When Cu$_2$InBSe$_4$ in I-4 is calculated with HSE, the computed largest eigenvalue gap in the neighborhood of the Fermi level is 1.769 eV and the computed E$_{gap}$ (HOMO-LUMO) is 1.769 eV.
We ran mBEEF on Fe substituting for Ir (next to 3 Al and 6 Th) in ThIrAl in P31m (1 in 9) and found that its DOS within ~0.4 eV of E$_F$ is 0.677 states/eV per atom.
When the (110) intermetallic Ru$_4$Pt$_3$ surface in I4/mmm (7.6 Å thin film) is calculated with HSE, the computed band gap is 0.0 eV.
We ran rVV10 on Nb substituting for In (Nb$_{\mathrm{In}}$) in Bi2Te3-type In$_2$Te$_3$ (sublattice concentration 1/14) and found that its DOS within ~0.4 eV of E$_F$ is 0.404 states/eV per atom.
We ran GGA-PBEsol on Zn substituting for Si (Zn$_{\mathrm{Si}}$) in barium silicide BaSi$_2$ in P6/mmm (sublattice concentration 1/24) and found that its ΔE$_{sub}$ is -0.5 eV.
When Pb$_2$TeO$_5$ in C2/m is calculated with GGA-PBEsol, the average high-frequency dielectric constant is 5.131 and the long-wavelength index of refraction (isotropic average) is 2.265.
When the potassium manganese fluoride KMnF$_3$ in P2$_1$/m is calculated with r²SCAN (remark: not the ground state), the max. atomic spin moment m$_s$ is 4.623 μB. When KMnF3 (Pnma) is measured, the ordered moment is 4.8 μB (for Mn, give or take 0.2, at 10 K, by neutron diffraction, on a powder).
When Mn$_2$Pt$_{10}$AsP in I4/mmm is calculated with HISS, the computed band gap is 0.0 eV.
When intermetallic BaZn$_2$ in Imma is calculated with PET-MAD-S 1.6 (machine-learned potential), the E$_f$ is -0.2 eV/atom.
We ran GGA-PBEsol on the sodium lithium oxide NaLiO$_2$ in Cmmm (remark: doubtful: the cell and its end members may not have kept one structure) and found that its ΔE$_{mix}$ vs. P42/mnm LiO and P42/mnm NaO is 19.83 meV atom⁻¹.
We ran r²SCAN+D4 on C substituting for N (site 3 of 3) in CaB2N3H13 in P21/c (1 in 12) and found that its computed largest eigenvalue gap in the neighborhood of the Fermi level is 2.531 eV and its computed E$_{gap}$ (HOMO-LUMO) is 2.531 eV.
When Hg substituting for Al (Hg$_{\mathrm{Al}}$) (5-fold site) in intermetallic Ca$_2$Au$_4$AgAl$_3$ in C222 (sublattice concentration 1/9) is calculated with r²SCAN+rVV10, the DOS within ~0.4 eV of E$_F$ is 0.392 states/eV per atom.